First-principles data

Ba2Sr4N3H3 (C2/m), +1.5% biaxial strain in the (010) plane, other dimensions held by r2SCAN+rVV10 → theoretical minimum direct band gap 1.978 eV
K2Li2HfS4 (C2/m), on the lattice of K2Li2HfSe4 by PBEsol → θD from the mean sound velocity 250.2 K
hexagonal LuTlTe2 (P63/mmc, hexagonal), in the unit cell of CsLuTe2 by r²SCAN → isotropic shear modulus μ (Hill approximation) 11.84 GPa, aggregate Young's modulus Y (VRH) 29.06 GPa, C11 44.36 GPa, C12 9.92 GPa, C13 4.38 GPa
tetragonal NiTa3W2 (P4/mmm, tetragonal), [001]–[100] shear strain: +6.75% by AM05 → density of states within about 0.2 eV of the Fermi energy 0.948 states/eV per atom
cubic GaZnRuMn (F-43m, cubic), collinear uudd ordering by r²SCAN → density of states within about 0.4 eV of the Fermi energy 0.628 states/eV per atom, maximum site-projected spin moment 3.416 μ_B, energy relative to the solution from a ferromagnetic initial guess 273.6 meV per Mn atom
trigonal AlIn3Sc2N6 (P3m1, trigonal), +1.2% biaxial strain parallel to (0001) by HSE06 → theoretical minimum direct band gap 2.568 eV, elastic strain energy 4.613 meV per atom, average in-plane stress (tensile positive) 5.612 GPa
orthorhombic In2Ba2O5 (Ima2, orthorhombic), [010] axis strained uniaxially by -2% by DSH → theoretical band-gap energy 3.08 eV [measured: In2Ba2O5 (Ima2): optical gap 2.94 eV (at an unstated temperature, by diffuse reflectance spectroscopy, on a polycrystal)]
orthorhombic Bi2S3, [001] axis strained uniaxially by -3% by M06 → theoretical minimum direct band gap 2.740 eV [measured: Bi2S3 (Pnma): smallest direct gap 1.7 eV (electrodeposited film)]
tetragonal In5AuSc (P4/mmm, tetragonal), [001] axis strained uniaxially by -1% by r²SCAN → volume per atom 23.4 Å³/atom
trigonal ZnLiNaO2 (P3m1, trigonal), [0001] axis strained uniaxially by -1.2% by TASK → theoretical minimum direct band gap 3.422 eV
Zn2TaN3 (C2/m) by r²SCAN → E_form -0.49 eV per atom
rhombohedral AlLa3O6 (R-3, rhombohedral), P = 9 GPa by PBEsol → conduction-band effective mass 1.32 m_0
MgTiFe4 (F-43m), +1% uniaxial strain along [111], other dimensions held by PBEsol (remark: doubtful) → net spin moment 0.90 μB per atom
C4H9NO4Se (Pc), at 4.5 GPa by r2SCAN+D3(BJ)-ATM → volume per atom 8.2 Å³/atom
monoclinic SnMo2Se6 (Cm, monoclinic), -1.6% biaxial strain parallel to (001) by rev-vdW-DF2 → volume per atom 22.0 Å³/atom
tetragonal Al5Co4Ta (P4/mmm, tetragonal) by HSE06 → density of states within about 0.2 eV of the Fermi energy 0.264 states/eV per atom